Calculated properties

tetragonal Au<sub>2</sub>Ti (space group I4/mmm, no. 139)
functional: TM
cell volume per atom: 16.6 Å³ per atom
measured: volume = 16.74 Å³/atom (diffraction)

cubic Co<sub>2</sub>Mo (space group Fd-3m, no. 227)
functional: DFT-LDA
remark: doubtful
cell volume per atom: 11.3 Å³ per atom

γ-CsPbI3 (space group Pnma), +1% biaxial strain in the (001) plane, other dimensions held
functional: HSE06 hybrid DFT
min. optical phonon freq. at Γ (imag. as negative): 14.15 cm⁻¹

tetragonal AuPd<sub>2</sub>V (space group P4/mmm, no. 123)
functional: vdW-DF3-opt1
remark: without LO-TO splitting
highest optical phonon frequency at Γ: 277 cm⁻¹

trigonal Ni<sub>2</sub>ScP<sub>2</sub> (space group P-3m1, no. 164)
functional: r2SCAN meta-GGA
a-axis length: 3.705 Å
c-axis lattice parameter: 6.026 Å
ρ<sub>calc</sub>: 5.199 g/cm³
average nearest-neighbor distance ⟨d<sub>NN</sub>⟩: 2.307 Å

B2Sc3N5 (space group R3m)
functional: optPBE-vdW
remark: doubtful
electron effective mass: 1.92 m₀

half-Heusler PdZrGe
functional: r2SCAN meta-GGA
ρ<sub>calc</sub>: 7.775 g/cm³
average nearest-neighbor distance ⟨d<sub>NN</sub>⟩: 2.657 Å
a-axis length: 6.135 Å
⟨d<sub>NN</sub>⟩ (Zr site, 4-fold coordination): 2.657 Å

trigonal CTi<sub>2</sub> (space group P-3m1, no. 164)
functional: r2SCAN meta-GGA
min. optical phonon freq. at Γ (imag. as negative): 252.5 cm⁻¹

CdHgSb2As2 (space group Pm)
functional: HSE06 hybrid DFT
calculated energy gap: 0.00 eV

tetragonal TaTl<sub>2</sub>KSe<sub>4</sub> (space group I-42m, no. 121)
functional: r2SCAN meta-GGA
a-axis length: 7.963 Å
c-axis lattice parameter: 8.062 Å
ρ<sub>calc</sub>: 6.138 g/cm³
average nearest-neighbor distance ⟨d<sub>NN</sub>⟩: 2.727 Å
average distance between Tl and its 4 nearest neighbours: 3.225 Å

orthorhombic Sc<sub>3</sub>As<sub>2</sub>S (space group Immm, no. 71), -2% isotropic strain within the (100) plane
functional: HSE06 hybrid DFT
min. optical phonon freq. at Γ (imag. as negative): 119.8 cm⁻¹

orthorhombic PtTe<sub>5</sub> (space group Cmmm, no. 65), under 3 GPa pressure
functional: optB88-vdW
cell volume per atom: 28.5 Å³ per atom